DFT results

optB86b-vdW run on BaV₂O₅(SeO₃) (Pnma, #62) finished: a-axis lattice constant = 13.886 angstrom, b lattice parameter = 5.395 angstrom, c-axis lattice parameter = 8.968 angstrom [measured: a = 13.929, b = 5.379, c = 8.985 Å (296 K, diffraction, on the paper's own axes)]
revPBE+D3 run on AlB2-type VB₂ (P6/mmm, #191) finished: E_form = -0.85 eV per atom [measured: formation enthalpy -203.67 kJ/mol (298 K)]
rVV10 run on Ru2MnGe (Fm-3m) finished: a-axis lattice constant = 6.042 angstrom [measured: a = 5.985 Å (powder)]
r2SCAN+rVV10 run on SrCrO₄ (P2₁/c, #14) finished: energy required to separate the solid into free neutral atoms = 5.44 eV per atom
BLYP run on hexagonal perovskite Ba₅Ta₄O₁₅ finished: a-axis lattice constant = 5.907 angstrom, c-axis lattice parameter = 12.118 angstrom [measured: a = 5.79, c = 11.75 Å (Ba5Ta4O15 type)]
RPBE run on Ba3Cr2O8 (R-3m) finished: calculated VBM–CBM gap = 0.00 eV
RPBE run on GdAg₂ (I4/mmm, #139) finished: spin magnetic moment of Gd = 7.00 μB
revPBE run on rock-salt YbS (Fm3̄m, #225) (remark: the same as without the splitting, since it is a metal in revPBE) finished: highest Γ-point phonon frequency including LO-TO splitting = 200 cm⁻¹ [measured: zone-centre LO phonon 272 cm⁻¹ (IR)]
r2SCAN+D4 run on ferroelectric Sn₂P₂S₆ finished: a-axis lattice constant = 6.571 angstrom, b lattice parameter = 7.503 angstrom, c-axis lattice parameter = 11.647 angstrom, interaxial angle β = 123.90 deg [measured: a = 9.378, b = 7.488, c = 6.513 Å (ferroelectric monoclinic Pn, Pn setting, x-ray diffraction, on the paper's own axes)]
optB86b-vdW run on alpha-MnAs (P6₃/mmc, #194) finished: E_form = -0.24 eV per atom [measured: formation enthalpy -56.91 kJ/mol (powder)]
BLYP run on CuB₂O₄ (I4̄2d, #122) finished: spin magnetic moment of Cu = 0.63 μB
BLYP run on lime (CaO) finished: highest Γ-point phonon frequency including LO-TO splitting = 532 cm⁻¹, LO(Γ) frequency = 532 cm⁻¹ [measured: zone-centre LO phonon 577 cm⁻¹]
r2SCAN meta-GGA run on γ-AgI, on the r2SCAN+D4 structure finished: high-frequency dielectric constant = 4.68 [measured: electronic permittivity 4.9 (zincblende)]
PBE+D3 run on cubic Laves phase LaAl₂ (Fd3̄m, #227) finished: incompressibility = 72 GPa [measured: bulk modulus 69 GPa]
r2SCAN meta-GGA run on olivine-type BeAl₂O₄ finished: C66 = 150 GPa
r2SCAN meta-GGA run on tetragonal BiOBr finished: highest Γ-point phonon frequency including LO-TO splitting = 522 cm⁻¹
HSEsol run on CsTmZnTe₃ (Cmcm, #63) finished: a-axis lattice constant = 4.329 angstrom, b lattice parameter = 16.835 angstrom, c-axis lattice parameter = 11.434 angstrom [measured: a = 4.347, b = 16.712, c = 11.516 Å (153 K, diffraction, on the paper's own axes)]
GGA-PBEsol run on YLF (LiYF₄) (remark: the highest of several in any direction) finished: LO(Γ) frequency = 570 cm⁻¹
AM05 run on chalcopyrite CuInTe₂ finished: V/N = 29.9 Å³/atom [measured: volume 29.33 Å³/atom (diffraction)]
r2SCAN+D4 run on MAX-phase V₂GeC finished: incompressibility = 201 GPa [measured: bulk modulus 165 GPa (MAX phase)]
r2SCAN+rVV10, Reuss's bound at 300 K run on YbTe (Fm-3m) finished: incompressibility = 43 GPa [measured: bulk modulus 46 GPa (powder, high-pressure X-ray diffraction)]
SCAN run on Pb₃BiV₃O₁₂ (Cc, #9) finished: V/N = 16.4 Å³/atom
MS2 run on tetragonal Fe2B (I4/mcm) finished: magnetic moment per atom = 1.44 μB per atom [measured: saturation moment per atom 1.28 μB (Al2Cu type, bulk magnetic measurements)]
r2SCAN+D3 run on pyrite FeS₂ finished: incompressibility = 162 GPa [measured: bulk modulus 143 GPa (pyrite, 298 K, DAC XRD compression)]
HSE06 hybrid DFT run on olivine-type LiNiPO₄ (remark: the highest of several in any direction) finished: LO(Γ) frequency = 1194 cm⁻¹
r2SCAN meta-GGA run on HgIn2Te4 (I-42m) finished: V/N = 36.0 Å³/atom [measured: HgIn2Te4 (I-4): volume 33.81 Å³/atom (diffraction)]
vdW-DF3-opt2 run on rock-salt RbH finished: calculated lowest direct bandgap = 2.77 eV [measured: optical gap 4.91 eV (at an unstated temperature, by optical transmission)]
vdW-DF2 run on Ca₄LaO(BO₃)₃ (Cm, #8) finished: calculated lowest direct bandgap = 4.16 eV
HSE06 hybrid DFT run on rock-salt RbCl (Fm-3m) finished: calculated lowest direct bandgap = 6.17 eV [measured: band gap 8.2 eV (rocksalt, 80 K, direct, Γ15(3/2)-Γ1 interband threshold, optical absorption)]
vdW-DF2 run on tetragonal KO2 (I4/mmm) finished: E_form = -1.12 eV per atom [measured: formation enthalpy -284.9 kJ/mol (298.15 K)]
RPBE run on LiCa₃OsO₆ (R3̄c, #167) finished: longitudinal sound velocity = 5.61 km/s, vT = 3.17 km/s, Debye temp. = 445 K
PBE0 run on RbAuI3 (C2/m) finished: calculated VBM–CBM gap = 2.23 eV [measured: band gap 1.11 eV (distorted double perovskite, monoclinic, powder absorption spectroscopy)]